{"formula": "SrRuIrSi2", "sg": "I-4m2", "case": "Pt substituting for Ru, 1 in 5", "xc": "DFT (LDA)", "DOS within ~0.4 eV of EF [states/eV per atom]": 0.350}
{"formula": "ReCoSi", "sg": "No. 189", "xc": "DFT (r2SCAN)", "lattice parameter a [Å]": 5.773, "lattice parameter c [Å]": 3.747, "ρ [g/cm³]": 12.59, "mean distance to the closest neighbouring atom [Å]": 2.295, "Re–neighbour distance averaged over the 15 closest atoms [Å]": 2.750}
{"formula": "ordered ScTe₂.₅S₀.₅", "sg": "No. 8", "xc": "rev-vdW-DF2", "cell volume per atom [Å^3/atom]": 26.9}
{"formula": "Co₂Ni₂InSnSb₂", "sg": "No. 25", "xc": "vdW-DF-cx", "enthalpy of formation [eV/atom]": -0.04}
{"formula": "Ti₂N", "sg": "No. 162", "xc": "vdW-DF2", "DOS within ~0.2 eV of EF [states/eV per atom]": 0.882}
{"formula": "WPt₃Cu₂", "sg": "No. 123", "case": "(101) surface, 10.7 Å film", "xc": "DFT (LDA)", "remark": "doubtful: it includes the strain energy of another functional's geometry", "surface energy [J/m²]": 2.93}
{"formula": "monoclinic V₆C₅", "sg": "No. 12", "case": "(110) surface, 12.5 Å film", "xc": "DFT (r2SCAN)", "DOS within ~0.2 eV of EF [states/eV per atom]": 0.563}
{"formula": "MnFe2PdNi2", "case": "(110) film, about 7 Å thick (on the ordered crystal's own axes)", "xc": "DFT (LDA)", "DOS within ~0.2 eV of EF [states/eV per atom]": 0.998, "spin polarization ratio near the Fermi energy [%]": -55.75, "maximum local spin moment [μB]": 3.877}
{"formula": "GdAuSn", "sg": "No. 186", "case": "(101̄0) surface, 4.0 Å film", "xc": "DFT (PBEsol)", "surface energy [J/m²]": 1.29}
{"formula": "Y₆Al₂C", "sg": "No. 225", "xc": "hybrid DFT (HSE06)", "remark": "doubtful: it includes the strain energy of another functional's geometry", "enthalpy of formation [eV/atom]": -0.42}
{"formula": "Cr₃B₂", "sg": "No. 127", "case": "(101) surface, 5.1 Å film", "xc": "DFT (LDA)", "DOS within ~0.2 eV of EF [states/eV per atom]": 0.904, "spin polarization ratio near the Fermi energy [%]": 5.44, "maximum local spin moment [μB]": 0.633}
{"formula": "Pt₅Ni₄", "sg": "No. 12", "xc": "PET-OMat-S (machine-learned potential)", "lowest optical-branch frequency at the BZ center (negative for an imaginary mode) [cm^-1]": 66.66}
{"formula": "Zn₂In₂O₅", "sg": "No. 160", "case": "(112̄0) surface, 5.2 Å film", "xc": "PBEsol+D3", "conduction band minimum below the vacuum level [eV]": 4.54}
{"formula": "Y₂ScRh₃", "sg": "No. 65", "xc": "vdW-DF3-opt1", "remark": "doubtful", "DOS within ~0.2 eV of EF [states/eV per atom]": 0.423}
{"formula": "Sr2NiRu3Ge4", "sg": "C222", "xc": "DFT (r2SCAN)", "remark": "doubtful: the cell and its end members may not have kept one structure", "excess enthalpy over a mechanical mixture of I4/mmm SrRu₂Ge₂ and I4/mmm SrNi₂Ge₂ [meV/atom]": -8.974}
{"formula": "PtPdS₄", "sg": "No. 12", "case": "chlorine dopant on a sulfur site (Cl_S) (next to 2 Pd and 1 Pt), 1 in 24", "xc": "rVV10", "calculated largest spacing between adjacent energy levels near the Fermi level [eV]": 0.266, "calculated gap between the highest occupied and lowest unoccupied levels [eV]": 0.000}
{"formula": "Fe5Pt2PdNi2", "sg": "P4/mmm", "case": "(110) surface, 7.4 Å film", "xc": "EV93", "calculated bandgap energy [eV]": 0.00}
{"formula": "WPd5Cu4", "sg": "P4/mmm", "xc": "hybrid DFT (HSE06)", "DOS within ~0.2 eV of EF [states/eV per atom]": 0.363}
{"formula": "MgCdHgS₃", "case": "film, in (010) orientation,, about 8 Å thick ({100} on the underlying tetragonal axes)", "xc": "DFT (r2SCAN)", "IP [eV]": 6.07}
{"formula": "Ta₅W₃", "sg": "No. 123", "case": "scandium dopant on a tantalum site (Sc_Ta) (site 3 of 3), 1 in 20", "xc": "hybrid DFT (HSE06)", "energy of substitution [eV]": 1.48}
{"formula": "VTaNbC₃", "sg": "No. 107", "case": "(110) surface, 8.7 Å film", "xc": "vdW-DF2", "workfunction [eV]": 4.13}
{"formula": "Mg₂Ga", "sg": "No. 194", "case": "(0001) surface, 7.2 Å film", "xc": "WC", "remark": "doubtful: it includes the strain energy of another functional's geometry", "surface energy [J/m²]": 0.64}
{"formula": "InSbSe₃", "sg": "No. 36", "case": "nanosheet, 1 layer", "experiment": "bulk InSbSe3 (Pnma): band gap 0.92 eV (optical measurement)", "xc": "HISS", "calculated Eg^dir [eV]": 1.723, "reciprocal of the direction-averaged inverse hole effective mass [m_0]": 0.319}
{"formula": "CaPdAl6", "sg": "P4/mmm", "case": "Cu substituting for Pd, 1 in 4", "xc": "rMS-RPBEl", "remark": "doubtful: it includes the strain energy of another functional's geometry", "energy of substitution [eV]": 1.66}